Measurements on AgInS2 (R-3m) find a volume of 19.76 Å³/atom (diffraction). LDA predicts that AgInS$_2$ [R$\bar{3}$m] has a volume of 18.8 Å³/atom.
PET-MAD-S 1.6 (machine-learned potential) gives Pb$_2$Sn$_8$Se$_5$Te$_5$ [Cm] a ΔE$_f$ of -0.40 eV atom⁻¹.
PBEsol gives TiVO$_4$ [I$\bar{4}$m2] (+1.2% (110) biaxial strain) a DOS near E$_F$ (about ±0.2 eV) of 0.527 states/eV per atom, a spin polarization around the Fermi energy of 90.55 %, a largest local spin magnetic moment μ$_{spin}$ of 0.745 μ_B, a strain energy of 1.983 meV per atom and an avg. in-plane stress (+ = tension) of 2.416 GPa.
SevenNet-0 (machine-learned potential) predicts that NaCl-type SrTe (uniaxially strained by -1.2% along [001]) has a volume of 37.8 Å³/atom.
PBEsol predicts that Ti$_3$Ni$_3$GeSi$_2$ [P$\bar{6}$2m] has a volume of 13.1 Å³/atom.
revPBE predicts that a sheet of TiSnS2Se2 (+4.5% biaxial strain in its plane) (remark: doubtful: it includes the strain energy of another functional's geometry) has a strain energy of 14.82 meV per atom.
PBEsol predicts that Bi$_2$InN$_3$ [P$\bar{3}$m1] has a density of 10.47 g/cc, a mean nearest-neighbour (NN) spacing of 2.446 Å, a unit-cell edge length a of 3.501 Å, a cell length c of 8.592 Å and a mean Bi-site bond distance (CN = 6) of 2.532 Å.
LDA gives TiMoSe2Te2 [P3m1] a ΔE$_f$ of -0.65 eV atom⁻¹.
PBE gives TaNb$_2$CN$_2$ [Immm] a ΔE$_f$ of -0.88 eV atom⁻¹.
MACE-MPA-0+D3(BJ) (machine-learned potential) gives Ga$_2$TeSe [P3m1] (uniaxially strained by -1.6% along [11$\bar{2}$0]) a volume of 26.7 Å³/atom.
PBEsol predicts that CsKBrI [P4mm] (+2% biaxial strain in the (100) plane, other dimensions held) has a mean nearest-neighbour (NN) spacing of 3.421 Å, a shortest bond length from Cs to its first coordination sphere of 3.581 Å and a largest Cs–ligand distance in the first coordination shell of 3.819 Å.
LDA gives SnF$_2$ [P4$_2$/mnm] a ΔE relative to P41212 of 112.9 meV per atom.
PBE+D3(BJ) predicts that In2TeSe [R3m] has a lowest zone-centre optic mode frequency (negative when imaginary) of 34.34 1/cm.
PW91 predicts that CsCuF$_2$ [R$\bar{3}$m] has a calculated bandgap energy of 0.46 eV.
r2SCAN gives GeSi$_7$C$_8$ [R3m] (+1.6% (0001) biaxial strain) a unit-cell edge length a of 3.147 Å, a cell length c of 60.65 Å, a density of 3.499 g/cc, a mean nearest-neighbour (NN) spacing of 1.895 Å, a shortest bond length from Si to its first coordination sphere of 1.885 Å and a largest Si–ligand distance in the first coordination shell of 1.920 Å.
PBEsol predicts that Mg$_2$CdZnO$_4$ [P4/mmm] (pressurized to 6 GPa) has a unit-cell edge length a of 4.352 Å, a cell length c of 4.351 Å, a density of 5.852 g/cc, a mean nearest-neighbour (NN) spacing of 2.176 Å, a shortest bond length from Mg to its first coordination sphere of 2.176 Å and a largest Mg–ligand distance in the first coordination shell of 2.176 Å.